Computed values

At the r²SCAN+SOC level, SeSiY2 (No. 123) shows a formation energy of -1.53 eV atom⁻¹.
At the HSE06 level, Zn4SeTe3 (I-42m) shows a formation energy of -0.66 eV atom⁻¹.
According to r2SCAN, scheelite-type SrMoO4 (I41/a) (+3% biaxial strain in the (100) plane) has an atomic volume of 15.1 Å^3/atom. In the lab, unstrained SrMoO4 (I41/a) shows a volume of 14.59 Å³/atom (diffraction).
At the TASK level, MgNiO2 (No. 47) ([001] axis strained by -4.5%, remaining dimensions unchanged) shows a net magnetization of 0.00 μB per atom.